SCAN predicts that chalcopyrite ZnSnP2 [I-42d] has a modulus of elasticity in shear (isotropic) of 43.8 GPa, a Young's modulus of a randomly oriented polycrystal of 110 GPa, an isotropic Poisson's ratio of 0.254, an elastic stiffness c11 of 113 GPa, an elastic stiffness c12 of 54.4 GPa and an elastic stiffness c13 of 54.4 GPa.
r²SCAN0 gives vanadium aluminium carbide MAX phase a modulus of elasticity in shear (isotropic) of 142 GPa, a Young's modulus of a randomly oriented polycrystal of 347 GPa, an isotropic Poisson's ratio of 0.222, an elastic stiffness c11 of 382 GPa, an elastic stiffness c12 of 100 GPa and an elastic stiffness c13 of 138 GPa. Experiment gives it a shear modulus of 116 GPa, a Young's modulus of 235 GPa and a Poisson's ratio of 0.2 (211 MAX phase).
AM05 predicts that zinc-blende InP [F-43m] has a modulus of elasticity in shear (isotropic) of 33.3 GPa, a Young's modulus of a randomly oriented polycrystal of 85.2 GPa, an isotropic Poisson's ratio of 0.281, an elastic stiffness c11 of 93.8 GPa, an elastic stiffness c12 of 50.5 GPa and an elastic stiffness c13 of 50.5 GPa. Experiment gives InP (F-43m) a shear modulus of 36.5 GPa (zincblende, isotropic polycrystal average), a Young's modulus of 92 GPa (zincblende, single crystal, 300 K, any direction within (111) plane, derived from measured elastic constants, ultrasound velocity), a Poisson's ratio of 0.292 (isotropic average of measured elastic constants), a C11 of 102.8 GPa (sphalerite) and a C12 of 57.6 GPa (cubic ZnS structure).
B3LYP gives Sn₄Ni₃ [C2/m, #12] a modulus of elasticity in shear (isotropic) of 40.8 GPa, a Young's modulus of a randomly oriented polycrystal of 107 GPa, an isotropic Poisson's ratio of 0.307, an elastic stiffness c11 of 165 GPa, an elastic stiffness c12 of 61.3 GPa and an elastic stiffness c13 of 54.5 GPa. Experiment gives it a shear modulus of 50 GPa (293 K, from Young's modulus and Poisson's ratio measured in compression), a Young's modulus of 133.3 GPa (monoclinic) and a Poisson's ratio of 0.33 (298 K).
r²SCAN+rVV10 predicts that strontium dinitrate (Sr(NO₃)₂) [Pa3̄, #205] has a modulus of elasticity in shear (isotropic) of 15.4 GPa, a Young's modulus of a randomly oriented polycrystal of 41.1 GPa, an isotropic Poisson's ratio of 0.334, an elastic stiffness c11 of 53.2 GPa, an elastic stiffness c12 of 35.1 GPa and an elastic stiffness c13 of 35.1 GPa. As measured, it has a shear modulus of 11.5 GPa (293 K, Hill average of single-crystal elastic constants), a Young's modulus of 30.9 GPa (293 K, Hill average of single-crystal elastic constants), a Poisson's ratio of 0.347 (293 K, Hill average of single-crystal elastic constants), a C11 of 42.55 GPa (293 K, ultrasonic) and a C12 of 29.2 GPa (at 293 K).
rVV10 predicts that Nb4AlC3 [P63/mmc] has a modulus of elasticity in shear (isotropic) of 141 GPa, a Young's modulus of a randomly oriented polycrystal of 347 GPa, an isotropic Poisson's ratio of 0.225, an elastic stiffness c11 of 404 GPa, an elastic stiffness c12 of 120 GPa and an elastic stiffness c13 of 128 GPa. Experiment gives Nb4AlC3 (P63/mmc) a shear modulus of 127 GPa (413 MAX phase), a Young's modulus of 306 GPa (413 MAX phase) and a Poisson's ratio of 0.2 (413 MAX phase).
r²SCANh gives InZr₂C MAX phase a modulus of elasticity in shear (isotropic) of 91.5 GPa, a Young's modulus of a randomly oriented polycrystal of 222 GPa, an isotropic Poisson's ratio of 0.215, an elastic stiffness c11 of 272 GPa, an elastic stiffness c12 of 68.6 GPa and an elastic stiffness c13 of 62.7 GPa.
PBE0 predicts that half-Heusler niobium iron antimonide has a modulus of elasticity in shear (isotropic) of 94.3 GPa, a Young's modulus of a randomly oriented polycrystal of 243 GPa, an isotropic Poisson's ratio of 0.290, an elastic stiffness c11 of 373 GPa, an elastic stiffness c12 of 104 GPa and an elastic stiffness c13 of 104 GPa.